compound  symmetry  method  remark  formation energy [eV atom⁻¹]  expt.
Sc₂GaAl₃N₆  Cm, monoclinic  optB88-vdW  doubtful: it includes the strain energy of another functional's geometry  -1.65  -
AgWO₃  Pm3̄m, cubic  PBEsol  -  -1.48  -
B2 RhAl  Pm3̄m, cubic  PBEsol  -  -1.09  formation enthalpy = -212.7 kJ/mol (powder, direct synthesis calorimetry)
In5AlAs6  P3m1  PBE  -  -0.26  -
Ba₄PbTi₅O₁₅  P4/mmm, tetragonal  r2SCAN  -  -3.27  -
AgBiO₂  P4mm, tetragonal  SevenNet-l3i5+D3(BJ) (machine-learned potential)  -  -0.64  -
ScInAl₂O₆  P3̄m1, trigonal  r2SCAN  doubtful: it includes the strain energy of another functional's geometry  -3.04  -
CuPt-ordered GaP₀.₅As₀.₅  -  SevenNet-l3i5 (machine-learned potential)  -  -0.38  -
HfTiVN₃  P3̄m1, trigonal  PET-OMAD-S (machine-learned potential)  -  -1.65  -
Ir₆PbGe  P6̄m2, hexagonal  optB88-vdW  doubtful: it includes the strain energy of another functional's geometry  0.38  -
InGaAlN₃  P3m1, trigonal  MACE-MPA-0 (machine-learned potential)  -  -0.56  -
TiTaVSi₆  P2, monoclinic  optB86b-vdW  doubtful: it includes the strain energy of another functional's geometry  -0.49  -
CdCl₂  P3̄m1, trigonal  r2SCAN  doubtful: it includes the strain energy of another functional's geometry  -1.36  CdCl2 (R-3m): formation enthalpy = -391.5 kJ/mol, or -1.353 eV/atom (298 K)
GeScSb₃Te₇  P3m1, trigonal  PET-OMAD-S (machine-learned potential)  doubtful: it includes the strain energy of another functional's geometry  -0.33  -
ordered SrTi₀.₅Hf₀.₅O₃  P4/mmm, tetragonal  PBE  doubtful: it includes the strain energy of another functional's geometry  -3.17  -
In₂B₂P₃As  Pmm2, orthorhombic  WC  -  0.07  -
Ni2Ga6B4O17  Cm  PBE+U  -  -2.32  -
Ti2Nb2Co5Ni  P4/mmm  r2SCAN  doubtful: it includes the strain energy of another functional's geometry  -0.17  -
CoAgAl₅  Cm, monoclinic  r2SCAN  doubtful: it includes the strain energy of another functional's geometry  -0.08  -
BiVO4  Cmmm  PBEsol  -  -1.73  -
PtPdNi₂  P4mm, tetragonal  WC  doubtful: it includes the strain energy of another functional's geometry  0.00  -
VNbCN  P3m1, trigonal  PET-OMat-S (machine-learned potential)  -  -0.71  -
Pb₃ZrTi₂O₉  Pmm2, orthorhombic  MACE-MPA-0 (machine-learned potential)  doubtful: it relaxed to a cell whose proportions differ from the given one's by over 8%  -2.51  -
Mo₄GaSe₄S₄  Cm, monoclinic  PBEsol  -  -0.72  -
Co₃Pd₃Ni₂  Pmm2, orthorhombic  LDA  doubtful: it includes the strain energy of another functional's geometry  0.08  -
ordered Si₂.₅Ge₀.₅C₂  I4̄, tetragonal  rev-vdW-DF2  -  0.06  -
MnFeNi₂  Pmmm, orthorhombic  SevenNet-l3i5 (machine-learned potential)  -  -0.06  -
In₁₂P₆BiSb₄As  Cm, monoclinic  MACE-MPA-0 (machine-learned potential)  -  -0.12  -
KLaSn₂O₆  Fm3̄m, cubic  MACE-MPA-0+D3(BJ) (machine-learned potential)  -  -2.29  -
Pb₂ZrSnO₆  Pmm2, orthorhombic  r2SCAN  -  -2.14  -
MgSiNi₃  Pm3̄m, cubic  SevenNet-l3i5 (machine-learned potential)  -  -0.05  -
Al4P3As  P-4m2  PBE  -  -0.59  -